compound; space group; system; method; remark; result; lab value
Ni12AlP3; P4/mmm; +1.6% biaxial strain in the (100) plane, other dimensions held; DFT-r2SCAN; -; "DOS within ~0.4 eV of EF 0.770 states/eV per atom; elastic strain energy 7.783 meV per atom; average in-plane stress (tensile positive) 7.077 GPa"; -
CrPSiO; Pmc21; -; DFT-PBEsol; not the ground state; "mass per unit volume 3.266 g/cm3; mean NN distance 1.997 Å; a 3.477 Å; b-axis length 7.907 Å; cell length c 4.699 Å; mean Cr-site bond distance (CN = 5) 2.631 Å"; -
K3AsP2; C2/c; +1.6% strain along [100], no Poisson relaxation; DFT-PBEsol; doubtful; CBM effective mass 1.64 m_0; -
LaAgSbF; P4/nmm; -2% uniaxial strain along [001]; HSEsol; doubtful: the gap is so narrow that the bands may be crossed or inverted; calculated smallest direct gap 0.209 eV; -
LaAg3Al2; P6/mmm; -; PET-MAD-S 1.6 (machine-learned potential); -; ΔEf -0.3 eV per atom; -
PtS; P42/m; -; sX-LDA; -; calculated band gap 1.1 eV; PtS (P42/mmc): optical gap = 1.4 eV (at an unstated temperature, by diffuse reflectance)
Ag2CdSnS2Se2; Ama2; -; DFT-r2SCAN; -; "mass per unit volume 5.216 g/cm3; mean NN distance 2.512 Å; a 8.482 Å; b-axis length 8.327 Å; cell length c 12.06 Å"; -
Ag2HgSnS2Se2; Fmm2; -; PET-OMat-S (machine-learned potential); -; average volume per atom 27 A^3/atom; -
K4NiPdS4; C2/m; -1.2% biaxial strain in the (001) plane; DFT-r2SCAN; -; calculated band gap 1.0 eV; -
Ca2PtO4; Cmmm; -; DFT-PBEsol; without LO-TO splitting; highest Γ-point phonon frequency 537 cm⁻¹; -
Sr2Fe2OSe2F2; I4/mmm; spin-polarized, FM; BEEF-vdW; -; calculated band gap 0.0 eV; -
CaAu4Sn; F-43m; -; MS0; doubtful: it includes the strain energy of another functional's geometry; ΔEf -0.5 eV per atom; -
NbCr2InB4; Pmmm; same cell size and shape as VCr2InB4; DFT-HSE06; -; calculated band gap 0.0 eV; -
Hg6S5Se; P31m; -; Stillinger-Weber (force field); without LO-TO splitting; highest Γ-point phonon frequency 347 cm⁻¹; -
CsCaSbCl6; P312; +0.5% isotropic strain within the (0001) plane; DFT-r2SCAN; -; average volume per atom 37 A^3/atom; -
NaCuMnSe2; Cm; -1.6% biaxial strain in the (001) plane; DFT-r2SCAN; -; magnetic moment 0.0 Bohr magnetons per atom; -